Computed values

Task: estimate the r2SCAN+rVV10 result for KCd4P3 in P4/mmm.
Answer: magnetic moment per atom 0.00 Bohr magnetons per atom

Q: What does DFT-PBEsol give for (111)-oriented silicon with 66.7% H and 33.3% Br surface coverage at −3% strain?
A: The ΔE of the grafting reaction is -0.259 eV per site.

Q: What does DFT (r2SCAN) give for Y3O4Cl in P4/mmm?
A: The theoretical band gap is 2.04 eV.

Q: What does r2SCAN+rVV10 give for the (10-11) surface of SrBe3O4 in P-62c?
A: The surface energy per unit area is 1.52 J/m^2.

Q: What does r2SCAN+U give for triclinic ferric arsenate in P-1?
A: The maximum magnetic moment on an individual atom is 3.87 μB, the saturation magnetic polarisation J<sub>s</sub> is 0.00 T and the E(lowest non-FM order) − E(FM) is -30 meV per magnetic atom.
In experiments on FeAsO4 (P21/c), the ordered moment is 4.01 μB (for Fe, 4.2 K, time-of-flight neutron powder diffraction).

Q: What does G₀W₀@r2SCAN give for Na2SnTeO6 in P21/c?
A: The one-shot GW band gap is 3.79 eV.

Q: What does DFT (r2SCAN) give for tetragonal Ga<sub>4</sub>NiPa<sub>2</sub>Te<sub>2</sub> in I4/mmm?
A: The E<sub>f</sub> is -0.63 eV per atom.

Task: estimate the HSE06, with the vacuum from r2SCAN+rVV10 result for the (010) facet of orthorhombic SnHfO<sub>4</sub> in Pmn2<sub>1</sub>.
Answer: ionization potential from the HSE06 hybrid functional 9.25 eV and EA (HSE06) 5.07 eV

Q: What does DFT (r2SCAN) give for zinc-blende AlP in F-43m?
A: The E<sub>f</sub> is -0.75 eV per atom.
Experiment gives it a formation enthalpy of -39.8 kcal/mol (298 K).

Q: What does DFT (r2SCAN) give for orthorhombic Ru<sub>2</sub>CaGeN in Cmcm?
A: The E<sub>f</sub> is -0.54 eV per atom.

Task: estimate the hybrid DFT (HSE06) result for trigonal AgYTe<sub>2</sub> in P3m1.
Answer: theoretical direct gap E<sub>g</sub>^dir 2.43 eV

Q: What does DFT (r2SCAN) give for CsCl-type nickel beryllide (face: (1 0 0))?
A: The γ_(100) for the most stable termination is 2.46 J/m^2 and the Φ_(100) (most stable termination) is 3.27 eV.

Task: estimate the DFT-PBE result for tetragonal Hg<sub>2</sub>Mg in I4/mmm.
Answer: E<sub>f</sub> -0.14 eV per atom
Measurements on it find a formation enthalpy of -60.5 kJ/mol, or -0.209 eV/atom (298 K, Knudsen effusion mass spectrometry).

Task: estimate the r2SCAN+rVV10 result for the (100) facet of half-Heusler PdLuSb in F-43m.
Answer: surface energy per unit area 1.41 J/m^2

Q: What does r2SCAN+rVV10 give for TlMgCl3 in P63/mmc?
A: The E<sub>f</sub> is -1.82 eV per atom.

Task: estimate the r2SCAN+rVV10 result for tetragonal Mo<sub>5</sub>B<sub>2</sub>Sb in I4/mcm.
Answer: magnetic moment per atom 0.00 Bohr magnetons per atom

Q: What does DFT-PBE give for the (110) facet of potarite (HgPd) in P4/mmm?
A: The WF is 4.41 eV.

Task: estimate the DFT (r2SCAN) result for hexagonal GaIrU in P-62m.
Answer: magnetic moment per atom 0.00 Bohr magnetons per atom
When GaIrU (P-62m) is measured, the saturation moment per atom is 0.333 μB (Fe2P type, polycrystal, 4.2 K, spontaneous moment).

Q: What does DFT (r2SCAN) give for tetragonal phosphorus oxynitride in I-4m2?
A: The magnetic moment per atom is 0.00 Bohr magnetons per atom.

Q: What does r2SCAN+rVV10 give for monoclinic Hg<sub>2</sub>Br<sub>2</sub>ClF in Cm?
A: The E<sub>f</sub> is -0.85 eV per atom.

Q: What does DFT-PBEsol give for a layer of Al<sub>4</sub>AsSb<sub>3</sub> on +0.6%-strained AlGa<sub>3</sub>Sb<sub>4</sub>, starting with the anion plane?
A: The barrier layer strain (absolute value) is 2.04 %.

Task: estimate the rev-vdW-DF2 result for KCa2CuCl6 in R3.
Answer: D<sub>calc</sub> 2.46 g/cm³ and energy above the convex hull of competing phases 73 meV per atom

Q: What does r2SCAN+rVV10 give for monoclinic YTeO<sub>3</sub>F in P2<sub>1</sub>/m?
A: The volume per atom is 17.4 Å³ per atom.

Q: What does DFT (r2SCAN) give for tetragonal barium tungstate?
A: The self-trapping energy for holes is 0.70 eV and the self-trapped hole level depth is 2.45 eV.